Computed values

Formula, Space group, Case, Method, Remark, Result, experiment
Au4Ag3In3Sn2, R3m, -, LDA, doubtful: it includes the strain energy of another functional's geometry, formation energy from the elements -0.01 eV per atom, -
AtIBr₂, Cmc2₁, -, HSE06+D3(BJ), doubtful: this method may have relaxed the cell to another structure than the given one, calculated Eg^dir 2.444 eV; hole eff. mass (directional harmonic avg.) 2.316 m0, -
LuAgSi, P-62m, -, PBEsol, -, volume 18.3 Å³ per atom, -
NbW₂Al₅, P4/mmm, -, PBEsol, -, volume 15.3 Å³ per atom, -
wolframite-type MgMoO₄, P2/c, -, r2SCAN+rVV10, -, conduction-band effective mass 1.82 m0, -
IrCu₄Ag, P3m1, uniaxially strained by +1% along [112̄0], r2SCAN+SOC, "doubtful: the average over energy may be far from the value at the Fermi level itself, and can even change the other way", density of states within about 0.2 eV of the Fermi energy 0.463 states/eV per atom, -
ordered SnSe₀.₂₅S₀.₇₅, Pm, -, r2SCAN, -, calculated electronic band gap 0.60 eV, "SnSe0.25S0.75 (alloy, orthorhombic, Pnma): smallest direct gap = 1.2 eV (film, UV-Vis transmission)"
MoSiO₂, P3m1, -, PBEsol+DMFT, -, largest long-lived d-shell local moment in the paramagnetic state 0.102 μ_B; largest unscreened (instantaneous) d-shell local moment 1.624 μ_B; quasiparticle mass enhancement 1.105, -
Sn, Cmcm, -, optB88-vdW, -, density of states within about 0.4 eV of the Fermi energy 0.490 states/eV per atom, -
FrCs₂Ag₃Sb₂, R3̄m, -, PET-MAD-S 1.6 (machine-learned potential), -, incompressibility 17 GPa, -
PdSBr, C2/m, +1.5% biaxial strain in the (001) plane, GW (G0W0 from PBE), -, calculated electronic band gap 1.36 eV, -
Na3Ba3Sb2Bi, P-62m, -, PET-OMat-S (machine-learned potential), -, incompressibility 24 GPa, -
RuCo₃, P6̄m2, -, r2SCAN, -, density of states within about 0.2 eV of the Fermi energy 0.958 states/eV per atom; average band velocity magnitude at EF 3.299 10⁵ m/s; degree of spin polarisation around EF -29.10 %; largest atomic spin magnetic moment 1.931 μ_B, -
MoIr, Pmma, -, PBEsol, doubtful: two programs disagree under PBEsol, refractive index n (λ = 589 nm) 4.178; extinction coefficient κ (λ = 589 nm) 3.982; extinction coefficient κ (λ = 193 nm) 2.526, -
Ta₂B, I4/mcm, -, SCAN, -, density of states within about 0.2 eV of the Fermi energy 0.433 states/eV per atom, -
C₃₀H₃₆Br₂N₂O₄, P1̄, -, HSE06+D3, doubtful: two programs disagree under rVV10, a-axis lattice constant 4.621 angstrom, "a = 4.681, b = 8.334, c = 18.206 Å (153 K, X-ray diffraction, on the paper's own axes)"
SiCl₄, I4̄3m, -, rVV10, -, calculated electronic band gap 5.11 eV, -
Hf₃NbO₈, Cmmm, -, PBEsol+DMFT, -, calculated electronic band gap 0.56 eV, -
CsLaSi₂O₆, P4/mmm, -, HSE06, -, calculated electronic band gap 2.97 eV, -
SrO, P6₃/mmc, -, PBEsol, -, conduction-band effective mass 0.69 m0, "SrO (Fm-3m): electron mass = 0.77 m_e (polaron, Hall mobility)"
RbSrSb, P6₃/mmc, in the KSrSb lattice, MACE-MPA-0 (machine-learned potential), -, c44 21.56 GPa; VRH Poisson's ratio 0.254; polycrystalline longitudinal sound velocity 3.386 km s⁻¹; shear sound speed (polycrystalline) 1.944 km s⁻¹; elastic-constant Debye temperature TD 196.4 K, -
AgZnGaS₃, Cm, +2% isotropic strain within the (001) plane, PET-OMAD-S (machine-learned potential), -, E_strain 4.499 meV atom⁻¹; average in-plane stress (σxx + σyy)/2 (tensile > 0) 1.741 GPa, -
Cu₃AsSe₄, Pm, in the Cu₃AsS₄ lattice, r2SCAN, -, density of states within about 0.2 eV of the Fermi energy 0.517 states/eV per atom, -
AgCd₂AlS₄, I4̄2m, -, PBEsol, doubtful, mean clamped-ion dielectric constant 6.197; directionally averaged long-wavelength refractive index 2.489, -